Simulation summary

Task: estimate the MACE-MPA-0 (machine-learned potential) result for trigonal BN3Sc2 (P3m1, no. 156).
Answer: volume 11.7 Å³ per atom

Q: What does PBE+U give for cubic Ba2IrO6V (Fm-3m, no. 225)?
A: The volume is 12.9 Å³ per atom.

Q: What does optB88-vdW give for rhombohedral CoFeSi4 (R-3m, no. 166) (external pressure of 10 GPa)?
A: The volume is 12.4 Å³ per atom.

Task: estimate the GFN1-xTB (tight binding) result for β-elemental tin.
Answer: volume 22.2 Å³ per atom
Experimentally, it has a volume of 27.05 Å³/atom (diffraction).

Q: What does GFN1-xTB (tight binding) give for hexagonal SiSn (P63/mmc, no. 194) (remark: doubtful: it relaxed to a cell whose proportions differ from the given one's by over 8%)?
A: The volume is 18.6 Å³ per atom.

Task: estimate the r2SCAN result for In4SiO8 (C2/m) (at 3 GPa).
Answer: volume 12.5 Å³ per atom

Task: estimate the PBE+D3(BJ) result for hexagonal B3FeN4 (P-6m2, no. 187) (external pressure of 1.5 GPa).
Answer: volume 9.7 Å³ per atom

Task: estimate the PBE result for TiNiSi2 (P4/mmm) (+2% biaxial strain in the (001) plane).
Answer: volume 13.2 Å³ per atom

Task: estimate the SevenNet-l3i5 (machine-learned potential) result for rhombohedral Al2GaInO6 (R3, no. 146) (under uniaxial strain of -1.2% in the [0001] direction).
Answer: volume 9.9 Å³ per atom

Q: What does GFN1-xTB (tight binding) give for SiGe (Pmma)?
A: The volume is 23.1 Å³ per atom.

Task: estimate the rigid-ion Morse (force field) result for tetragonal GeO8Si2Zr (I-4, no. 82) (-0.75% biaxial strain parallel to (001)).
Answer: volume 9.8 Å³ per atom

Q: What does PBEsol give for tetragonal GeMoSi (I4mm, no. 107) (+1% biaxial strain parallel to (001))?
A: The volume is 14.6 Å³ per atom.

Task: estimate the PBE result for orthorhombic Cl3Sb3Sr2Zr2 (Amm2, no. 38).
Answer: volume 31.6 Å³ per atom

Task: estimate the PBEsol result for hexagonal PtRu (P-6m2, no. 187).
Answer: volume 14.2 Å³ per atom

Q: What does MACE-MPA-0 (machine-learned potential) give for monoclinic strontium zinc tungstate (-1% biaxial strain parallel to (001))?
A: The volume is 13.0 Å³ per atom.
In the lab, unstrained Sr2ZnWO6 (P21/c) shows a volume of 12.52 Å³/atom (diffraction).

Q: What does PBE give for trigonal CrHf2N3 (P-3m1, no. 164) (+3% biaxial strain parallel to (0001))?
A: The volume is 11.1 Å³ per atom.

Q: What does PBE+D3(BJ) give for WSTe (P-6m2)?
A: The volume is 20.4 Å³ per atom.

Q: What does PET-OMAD-S+D3(BJ) (machine-learned potential) give for β-gallium monosulfide (+3% biaxial strain parallel to (0001))?
A: The volume is 21.2 Å³ per atom.
Measurements on unstrained GaS (P63/mmc) find a volume of 21.57 Å³/atom (diffraction).

Q: What does r2SCAN+rVV10 give for cubic GeSn (F-43m, no. 216)?
A: The volume is 28.5 Å³ per atom.

Task: estimate the PBEsol result for monoclinic Al3As2GaSb2 (Pm, no. 6) (under uniaxial strain of +1% in the [010] direction).
Answer: volume 26.0 Å³ per atom

Q: What does PET-OMat-S (machine-learned potential) give for cubic O6SnSr2Ti (Fm-3m, no. 225)?
A: The volume is 13.1 Å³ per atom.

Task: estimate the r2SCAN result for NbTi3O8 (C2/m).
Answer: volume 10.8 Å³ per atom

Task: estimate the rigid-ion Morse (force field) result for tetragonal MgO2Zn (P4/mmm, no. 123) (+1.5% biaxial strain parallel to (001)).
Answer: volume 9.5 Å³ per atom

Task: estimate the r2SCAN result for monoclinic MgTe3Zn2 (Cm, no. 8) (under uniaxial strain of +2% in the [100] direction).
Answer: volume 30.5 Å³ per atom